When CaCuO2 (space group P4/mmm) (-4.5% biaxial strain parallel to (100)) is calculated with PBEsol+D3(BJ), the average volume per atom is 10 Å3/atom.

We ran PBE+D3(BJ) on WSTe (space group P-6m2) (under uniaxial strain of +1.2% in the [11-20] direction) and found that its c is 12.92 angstrom, its density is 9.232 g/cm^3, its average nearest-neighbour interatomic distance is 2.566 angstrom, its minimum first-shell coordination distance d_min of S is 2.439 angstrom, its largest S–ligand distance in the first coordination shell is 2.450 angstrom and its avg. transverse strain ε_T is -0.208 %.

We ran GGA-PBEsol on rock-salt ZnTe (space group Fm-3m) and found that its average volume per atom is 23 Å3/atom. When ZnTe (F-43m) is measured, the volume is 28.22 Å³/atom (diffraction).

When ordered Si0.375Ge0.625 (space group Pm) is calculated with HSE06 hybrid DFT, the theoretical energy gap is 0.9 eV.

When CaCoNiP2 (space group I-4m2) (+1.2% uniaxial strain along [001]) is calculated with CHGNet 0.3.0 (machine-learned potential), the average volume per atom is 14 Å3/atom.

We ran GGA-PBE on CSi2O6 (space group C222) and found that its E_form is -2.1 eV per atom.

We ran GGA-PBE on GaAl2N3 (space group P-3m1) (-1.2% biaxial strain in the (0001) plane) and found that its strain energy is 5.202 meV atom⁻¹ and its mean in-plane stress σ_∥ (positive = tensile) is -7.702 GPa.

We ran PW91 on CrRh3 (space group Pm-3m) and found that its net magnetization is 0.3 μ_B/atom.

We ran rVV10+U on Mn2OSe (space group P-4m2) and found that its theoretical direct gap E_g,dir is 1.252 eV.

We ran GGA-PBE on 2H-SiC (space group P63mc) (+0.75% biaxial strain in the (0001) plane) and found that its average volume per atom is 11 Å3/atom. In the lab, unstrained SiC (P63mc) shows a volume of 10.34 Å³/atom (diffraction).

We ran GGA-PBE on Hf4Zr2C3N3 (space group Cm) (+2.4% biaxial strain parallel to (010)) and found that its density of electronic states g(E) within roughly 0.4 eV on either side of the Fermi level is 0.240 states/eV per atom, its strain energy is 22.25 meV atom⁻¹ and its mean in-plane stress σ_∥ (positive = tensile) is 11.50 GPa.

We ran LAK on Ti3VO8 (space group P-4m2) (at 2.5 GPa) and found that its net magnetization is 0.1 μ_B/atom.

We ran GGA-PBE on BaSrHfZrO6 (space group Pmmm) and found that its E_form is -3.3 eV per atom.

We ran GGA-PBE on FeI3O9 (space group P63) (+1.6% uniaxial strain along [0001]) (remark: not the ground state; doubtful) and found that its highest spin magnetic moment among all atomic sites is 3.972 μ_B and its strain energy is 0.120 meV atom⁻¹. In the lab, unstrained FeI3O9 (P63) shows an ordered moment of 4.08 μB (for Fe, 1.6 K, neutron powder diffraction).

When TiSiC2 (space group P3m1) (+1% uniaxial strain along [0001]) is calculated with GGA-PBE, the theoretical direct gap E_g,dir is 1.087 eV.

When Ru4HfNbSi4 (space group P4/mmm) is calculated with r2SCAN meta-GGA, the E_form is -0.6 eV per atom.